Computed values

| crystal | space group | system | theory | remark | result | expt. |
|---|---|---|---|---|---|---|
| tetragonal Pt$_{8}$Re | I4/mmm, #139 | - | r2SCAN | - | theoretical E$_{gap}$ 0.00 eV | - |
| tetragonal GeLi$_{2}$PbS$_{4}$ | I-42m, #121 | - | r2SCAN | without LO-TO splitting | ω$_{max}$(Γ) 391 cm-1 | - |
| rhombohedral NiO$_{3}$Zr | R-3, #148 | +1.5% biaxial strain parallel to (10-10) | PBEsol | - | lowest zone-center optical phonon frequency (negative if imaginary) 160.1 cm-1 | - |
| MgAg2Cu | I4/mmm | -2.4% biaxial strain in the (110) plane | r2SCAN | - | theoretical E$_{gap}$ 0.00 eV | - |
| Zr3NbAg2 | P4/mmm | on the lattice of Zr3NbPd2 | PBEsol | - | density of electronic states g(E) within roughly 0.2 eV on either side of the Fermi level 1.085 states/eV per atom; directionally averaged bare plasma frequency 3.941 eV; intraband plasma frequency ω$_{p}$ (E ∥ ab) 4.237 eV; intraband plasma energy for polarisation parallel to the c axis 3.270 eV; direction-averaged resistivity scaling figure of merit (ρ$_{0λ}$) 11.19 10⁻¹⁶ Ω m²; ρλ figure of merit for basal-plane transport 9.739 10⁻¹⁶ Ω m² | - |
| monoclinic SrV$_{2}$O$_{6}$ (strontium metavanadate) | C2/m, #12 | at 2 gigapascals | optB88-vdW | - | atomic volume 12.9 Å³/atom | SrV2O6 (Pnma) at ambient pressure: volume 12.49 Å³/atom (diffraction) |
| orthorhombic As$_{3}$Ga$_{4}$P | Amm2, #38 | - | r2SCAN | - | theoretical E$_{gap}$ 1.23 eV | As3Ga4P (alloy, F-43m): band gap 1.72 eV (film, photoluminescence) |
| rhombohedral Se$_{5}$Sn$_{3}$Te | R3, #146 | -0.75% biaxial strain parallel to (0001) | LDA (VWN) | - | theoretical direct gap E$_{g}$,dir 0.450 eV | - |
| monoclinic CuKMgSe$_{2}$ | P2/c, #13 | - | PBEsol | - | atomic volume 25.5 Å³/atom | - |
| orthorhombic AgAs$_{4}$Ba$_{4}$Li$_{3}$ | Imm2, #44 | - | LDA | doubtful: it includes the strain energy of another functional's geometry | ΔE$_{f}$ -0.97 eV per atom | - |
| hexagonal MgTi$_{5}$ | P-6m2, #187 | at 5 gigapascals | HSE03 | - | density of electronic states g(E) within roughly 0.2 eV on either side of the Fermi level 0.595 states/eV per atom | - |
| tetragonal Se$_{3}$Sr | P-42$_{1}$m, #113 | - | evGW0@r2SCAN | - | theoretical E$_{gap}$ 2.43 eV | - |